Calculated properties

When S<sub>2</sub>SeZn<sub>3</sub> in No. 9 is calculated with r2SCAN, the volume is 20.6 Å³/atom.
We ran r2SCAN on BaV<sub>2</sub>O<sub>6</sub> (barium metavanadate) in No. 12 and found that its volume is 16.8 Å³/atom.
We ran r2SCAN on CuCN<sub>2</sub> (copper carbodiimide) in No. 63 and found that its volume is 11.0 Å³/atom. In experiments on CuCN2 (Cmcm), the volume is 10.86 Å³/atom (diffraction).
When B2 nickel monoaluminide is calculated with r2SCAN, the volume is 11.7 Å³/atom. When it is measured, the volume is 11.96 Å³/atom (diffraction).
When Nb<sub>2</sub>Se in No. 12 is calculated with r2SCAN, the volume is 18.8 Å³/atom. Experiment gives Nb2Se (C2/m) a volume of 18.51 Å³/atom (diffraction).
We ran r2SCAN on HgCdO2 in R-3m and found that its volume is 16.4 Å³/atom. In the lab, HgCdO2 (C2/m) shows a volume of 15.04 Å³/atom (diffraction).
When perovskite potassium cobalt fluoride is calculated with r2SCAN+U, the volume is 13.4 Å³/atom. When it is measured, the volume is 13.49 Å³/atom (diffraction).
When LiUO<sub>2</sub>(PO<sub>4</sub>)·4H<sub>2</sub>O in No. 85 is calculated with r2SCAN+rVV10, the volume is 10.1 Å³/atom. Experiment gives it a volume of 10.53 Å³/atom (diffraction).